Simulation summary

As measured, BaTiO3 (tetragonal, P4mm) has a smallest direct gap of 3.05 eV (single crystal, 298 K, from k^2 extrapolation, optical absorption edge).
Task: estimate the HSE result for rhombohedral BaTiO3 (space group R3m).
Answer: theoretical E<sub>g</sub>^dir 3.871 eV

Task: estimate the optB88-vdW result for MoSSe (space group P3m1).
Answer: theoretical E<sub>g</sub>^dir 1.190 eV

Q: What does GW (G0W0@PBE) give for CsPbIBr2 (space group P4/mmm)?
A: The theoretical E<sub>g</sub>^dir is 1.952 eV.

Q: What does HSE06@PBE give for tetragonal PF<sub>5</sub> (space group I4/m)?
A: The theoretical E<sub>g</sub>^dir is 8.569 eV.

Q: What does GGA-PBE give for Ba2AlNbO6 (space group P4/mmm)?
A: The theoretical E<sub>g</sub>^dir is 0.863 eV.

Task: estimate the HSE result for rhombohedral Y<sub>4</sub>LaN<sub>5</sub> (space group R-3m).
Answer: theoretical E<sub>g</sub>^dir 1.304 eV

Experiment gives NbLaO4 (monoclinic fergusonite, C2/c) a band gap of 4.35 eV (powder, UV-vis diffuse reflectance).
Task: estimate the rev-vdW-DF2 result for tetragonal NbLaO<sub>4</sub> (space group P-4m2).
Answer: theoretical E<sub>g</sub>^dir 2.048 eV

Task: estimate the GW (G0W0@PBE) result for α-BeSO<sub>4</sub> (8 GPa).
Answer: theoretical E<sub>g</sub>^dir 11.25 eV

Task: estimate the HSE06+D3(BJ)-ATM result for trigonal AlIn<sub>5</sub>N<sub>6</sub> (space group P3m1).
Answer: theoretical E<sub>g</sub>^dir 1.044 eV

Task: estimate the HSE result for hexagonal TaInC<sub>2</sub> (space group P6<sub>3</sub>mc).
Answer: theoretical E<sub>g</sub>^dir 2.495 eV

Q: What does HSE give for a freestanding sheet of MoSeTe (remark: doubtful: the step to a band edge, which was taken from another method's bands, may not hold here)?
A: The theoretical E<sub>g</sub>^dir is 0.432 eV.

In experiments on TaBa2ScO6 (Fm-3m), the band gap is 4.66 eV (powder, diffuse reflectance).
Task: estimate the GGA-PBEsol result for tetragonal TaBa<sub>2</sub>ScO<sub>6</sub> (space group P4/mmm).
Answer: theoretical E<sub>g</sub>^dir 2.828 eV

Q: What does HSE06@PBE give for CsLaMoO5 (space group P4/nmm) (at 3 GPa)?
A: The theoretical E<sub>g</sub>^dir is 5.042 eV.

When unstrained NaNO2 (Imm2) is measured, the optical gap is 3.14 eV (293.15 K, optical absorption edge).
Task: estimate the r²SCAN result for ferroelectric NaNO<sub>2</sub> ((100) biaxial strain, ε = -3.6%).
Answer: theoretical E<sub>g</sub>^dir 3.082 eV

Q: What does GGA-PBEsol give for rhombohedral BiNi<sub>2</sub>Y<sub>2</sub>Sb (space group R3m)?
A: The theoretical E<sub>g</sub>^dir is 0.983 eV.

Task: estimate the HSE result for trigonal CeSrO<sub>3</sub> (space group P3m1) ((0001) biaxial strain, ε = -3%).
Answer: theoretical E<sub>g</sub>^dir 3.670 eV